According to HISS, Sn2SiS2Se4 [P3m1] (at 1 GPa) has a calculated smallest direct gap of 1.668 eV.
At the HSE06 level, Al3 P1 Sb2 [Pmm2] (remark: doubtful: it includes the strain energy of another functional's geometry) shows a formation energy of -0.4 eV/atom.
At the r²SCAN level, Pb5 Sr1 Te6 [C2/m] (pressurized to 1.5 GPa) (remark: without LO-TO splitting) shows a highest zone-center phonon frequency of 132 cm-1.
At the MN15 level, H1 S1 Sc1 [P-6m2] shows a calculated smallest direct gap of 3.387 eV.
According to rVV10, Ga2SnPbSe2 [R3m] (remark: doubtful: the cells may differ in a second way, such as a distortion that only some of them made, so their differences needn't come from the stated change; without LO-TO splitting) has a highest zone-center phonon frequency of 245 cm-1.
According to PBEsol, Rh5Au [P4/mmm] has a volume of 14 Å³/atom.
At the AM05 level, Ge1 Si2 Sn1 [R3m] (under biaxial strain of +1.6% in the (0001) plane) shows a density of states within about 0.2 eV of the Fermi level of 0.033 states/eV per atom.
According to mBJ, Ac1 K1 Pb1 Se4 Sn1 [I-4m2] has a mean electron effective mass of 0.18 m_e.
According to PBEsol, Bi1 O1 S2 Sc1 [Ima2] (remark: without LO-TO splitting) has a highest zone-center phonon frequency of 554 cm-1.
According to r²SCAN, Cu2 Se2 Si1 Te2 Zn1 [Fmm2] (uniaxial strain ∥ [001]: +1%) has a longest distance from Cu to its first shell of neighbours of 2.550 Å and a mean transverse strain of -0.359 %.
According to PET-OMAD-S (machine-learned potential), Sc2Se3 [R-3c] has a shear modulus (Hill average) of 30.36 GPa, a Young's modulus (Hill average) of 79.12 GPa, an elastic constant C11 of 98.66 GPa, an elastic constant C12 of 46.56 GPa, an elastic constant C13 of 51.27 GPa and an elastic constant C33 of 107.9 GPa.
According to HSE06, CrAl3Ga [R-3m] has an elastic Debye temperature of 558.6 K.
According to AM05, C2 Mo1 Si1 [P6_3mc] has a calculated band gap of 0.0 eV.
At the LDA level, Cu4 Hf1 Ru1 [F-43m] shows a volume of 13 Å³/atom.
According to PET-OMat-S (machine-learned potential), MoCoRh5In [Pmmm] has a formation energy of -0.2 eV/atom.
According to PBEsol, kagome-staircase nickel orthovanadate has a highest zone-centre vibration of the computed cell of 813.6 cm⁻¹ and a largest spin moment on one atom of 1.485 μB. Experimentally, it has an ordered moment of 2.4 μB (single crystal, for Ni, 0.1 K, single-crystal neutron diffraction).